Formula; Symmetry; System; Theory; Volume [Å³/atom]; measured
T2-MgAl2C2; P-3m1; +2% uniaxial strain along [11-20]; PBE; 11.7; unstrained MgAl2C2 (P-3m1): volume = 11.49 Å³/atom (298 K, diffraction)
WC-type NbN; -; (112̄0) plane strained biaxially by +1%; revPBE; 11.2; unstrained NbN (P-6m2): volume = 10.44 Å³/atom (diffraction)
cubic Ru₃Al; Pm3̄n, no. 223; -; r2SCAN; 13.9; -
orthorhombic CuAl₃; Cmmm, no. 65; -; WC; 14.7; -
CsO; Immm; -; BLYP+D3; 28.3; volume = 26.11 Å³/atom (diffraction)
trigonal MgGeN₂; P3m1, no. 156; (0001) plane strained biaxially by -3%; r2SCAN; 11.4; -
cubic AgSn₂; Fm3̄m, no. 225; -; MACE-MPA-0 (machine-learned potential); 26.5; -
trigonal CSi₃; P3m1, no. 156; -; GFN1-xTB (tight binding); 16.3; -
Hg4SeS3; P-43m; -; Stillinger-Weber (force field); 25.8; -
hcp Pb; P6₃/mmc, no. 194; -; PBEsol; 29.9; volume = 29.31 Å³/atom (diffraction)
tetragonal W₇Ta; P4̄m2, no. 115; -; r2SCAN; 16.4; -
GaAlP2; P3m1; -; GFN1-xTB (tight binding); 21.9; -
cubic Au; Fm3̄m, no. 225; -; LDA; 16.5; volume = 16.96 Å³/atom (diffraction)
beta′-MgAg; -; -; RPBE; 19.4; volume = 17.64 Å³/atom (diffraction)
cubic WRuSi; F4̄3m, no. 216; -; r2SCAN; 16.2; -
tetragonal perovskite PbTiO₃; -; -; LDA; 12.1; volume = 12.67 Å³/atom (158 K, diffraction)